Calculated properties

When Ga2B2N3As [Pmm2] (at 4 GPa) is calculated with r2SCAN+rVV10, the volume is 12.8 Å³ per atom. When Pt3Zn3Sn2 [P-6m2] (+3% biaxial strain in the (0001) plane) is calculated with DFT (PBE) (remark: doubtful), the electronic density of states near the Fermi level (within about 0.2 eV) is 0.400 states/eV per atom. We ran DFT (PBE) on Pd4S5F3 [Imm2] and found that its volume is 20.0 Å³ per atom. We ran DFT (PBEsol) on ZrTlAlAs2 [P-4m2] (on the lattice of TiTlAlAs2) and found that its electronic density of states near the Fermi level (within about 0.2 eV) is 0.623 states/eV per atom. We ran DFT (PBE) on ordered ZnS0.5Se0.5 [P3m1] (+2% biaxial strain in the (0001) plane) and found that its unit-cell edge length a is 4.022 Å, its lattice constant c is 6.402 Å, its density ρ is 4.477 g/cm3, its mean nearest-neighbour distance is 2.406 Å, its minimum first-shell distance around Zn is 2.363 Å and its distance from Zn to its farthest first-shell neighbor is 2.489 Å. When ordered In0.25Al0.75N [P3m1] (on the lattice of GaAl3N4) is calculated with DFT (PBE), the calculated minimum direct band gap is 1.581 eV. We ran DFT (PBE) on Zr4Al3 [P6/mmm] (-1.2% biaxial strain in the (0001) plane) and found that its electronic density of states near the Fermi level (within about 0.2 eV) is 0.537 states/eV per atom, its E(ε) − E(0) is 4.570 meV per atom and its half-trace of the in-plane stress tensor (compression negative) is -2.862 GPa. When ordered Na0.75Li0.25Br [P-43m] is calculated with PW91, the K_0 is 14 GPa. When HfSi5N8 [I-4] is calculated with PET-OMat-S (machine-learned potential), the volume is 10.7 Å³ per atom. When FeNiB [Fmmm] (-1% biaxial strain in the (100) plane) is calculated with DFT (PBEsol), the volume is 8.5 Å³ per atom. When SrBa2F6 [P-3m1] is calculated with SevenNet-l3i5 (machine-learned potential), the enthalpy of formation is -3.94 eV per atom. We ran TPSS on BaNi2PAs [P4mm] (spins alternating (001) planes) (remark: doubtful: it includes the strain energy of another functional's geometry) and found that its ΔE relative to the ferromagnetic (FM) start is -2.17 meV per Ni atom. We ran r2SCAN meta-GGA on Ta2NbN3 [R32] (+1.6% biaxial strain in the (10-10) plane, other dimensions held) and found that its lowest zone-center optical phonon frequency (negative if imaginary) is 207.6 1/cm. When Sc2YInO6 [R3] (+1% biaxial strain in the (0001) plane) is calculated with DFT-LDA, the volume is 12.2 Å³ per atom. When ordered Mg0.5Cd0.5Te [R3m] is calculated with DFT (PBEsol), the volume is 33.8 Å³ per atom. When AuCrO2 [R-3m] is calculated with r2SCAN meta-GGA (remark: not the ground state), the maximum local spin moment is 2.901 μB. We ran DFT (PBE) on Hf2ZrO6 [P-3m1] and found that its CBM effective mass is 0.98 m_e. We ran DFT (PBE) on LaIn3 [Pm-3m] and found that its volume is 27.6 Å³ per atom. We ran DFT (PBEsol) on MgLi2P [Pnma] and found that its enthalpy of formation is -0.50 eV per atom. When cubic GaSb (+1% uniaxial strain along [111]) is calculated with DFT (PBE), the lowest zone-center optical phonon frequency (negative if imaginary) is 208.8 1/cm. When Sr2HfSnO6 [P4/mmm] (started as P4mm) is calculated with MACE-MPA-0 (machine-learned potential), the volume is 14.0 Å³ per atom. When ordered Hg0.5Zn0.5S [R3m] (+2% biaxial strain in the (0001) plane) is calculated with DFT-LDA, the calculated electronic band gap is 0.48 eV. When ordered Sn0.5Si0.5O2 [P-421m] is calculated with DFT (PBE), the elastic constant C33 is 524.2 GPa and the elastic constant C44 is 117.5 GPa. We ran DFT (PBE) on BaPbRu2O6 [P42/mcm] (remark: doubtful: it includes the strain energy of another functional's geometry) and found that its enthalpy of formation is -1.31 eV per atom. We ran DFT (PBE) on ZnWO4 [P2/c] (+1% biaxial strain in the (001) plane, other dimensions held) and found that its CBM effective mass is 1.25 m_e. When antiperovskite Cr3GaN is calculated with DFT (PBEsol), the enthalpy of formation is -0.35 eV per atom. When Ta4VC5 [C2/m] (at 6 GPa) is calculated with r2SCAN meta-GGA, the volume is 10.6 Å³ per atom. We ran DFT (PBEsol) on ordered Ga0.8Al0.2P [I-4] and found that its volume is 20.2 Å³ per atom. As measured, Zn (P63/mmc) has a volume of 15.21 Å³/atom (diffraction). We ran DFT (PBE) on hcp Zn and found that its volume is 14.8 Å³ per atom. When Se [Pmma] is calculated with revPBE+SOC, the electronic density of states near the Fermi level (within about 0.4 eV) is 0.493 states/eV per atom. We ran DFT (PBEsol) on ordered Cs0.5K0.5Br [R-3m] (at 2 GPa) and found that its K_0 is 23 GPa. When SrNiCO4 [Ccc2] is calculated with PBE+U, the net magnetization is 0.00 μ_B/atom.